ordered Cd0.5Zn0.5Se0.5Te0.5 (space group Pmm2, No. 25) by PET-MAD-S 1.6 (machine-learned potential) -> volume 28.6 Å³ per atom
Li2ZrTeO6 (space group R3, No. 146) by DFT (r2SCAN) -> volume 10.7 Å³ per atom [experimental value: volume = 10.69 Å³/atom (diffraction)]
La2RuTiO6 (space group Fm-3m, No. 225) by SevenNet-l3i5 (machine-learned potential) -> volume 12.5 Å³ per atom
Nb2TiWS8 (space group Cm, No. 8) by DFT-PBEsol -> volume 20.9 Å³ per atom
NiAuIn2 (space group P2/m, No. 10), (100)-plane biaxial strain: -0.75% by DFT-PBE -> volume 20.3 Å³ per atom
KNaCoF5 (space group C2/m, No. 12) by PBE+U -> volume 14.4 Å³ per atom
ScAl3O6 (space group R-3, No. 148) by MACE-MPA-0+D3(BJ) (machine-learned potential) -> volume 10.2 Å³ per atom
Pt2Pd3Ge2Si3 (space group P3m1, No. 156), at 2.5 GPa by DFT-PBEsol -> volume 16.3 Å³ per atom
ordered NiGe0.5Si0.5 (space group Pmc2_1, No. 26), +3% uniaxial strain parallel to [100] by DFT-PBEsol -> volume 12.5 Å³ per atom
Cd2SnSe2Te (space group I4/mmm, No. 139) by DFT-PBE -> volume 26.8 Å³ per atom
InGa2BP4 (space group P3m1), P3m1 order with 20% unlike pairs by DFT-PBE -> volume 19.8 Å³ per atom
Cu2GaAl2 (space group P3m1) by DFT-PBE -> volume 15.3 Å³ per atom
Li6F5Br (space group P2/m, No. 10) by DFT-PBE -> volume 11.3 Å³ per atom
ordered Mo0.25W0.75 (space group Fm-3m, No. 225), (001)-plane biaxial strain: +2% by EAM (force field) -> volume 16.3 Å³ per atom
VP2O7 (space group P21/c), -1.6% biaxial strain in the (001) plane by DFT-PBEsol -> volume 12.7 Å³ per atom [experimental value: unstrained VP2O7 (P21): volume = 12.38 Å³/atom (diffraction)]
ordered Cd0.5Hg0.5Se (space group P3m1, No. 156) by Stillinger-Weber (force field) -> volume 27.9 Å³ per atom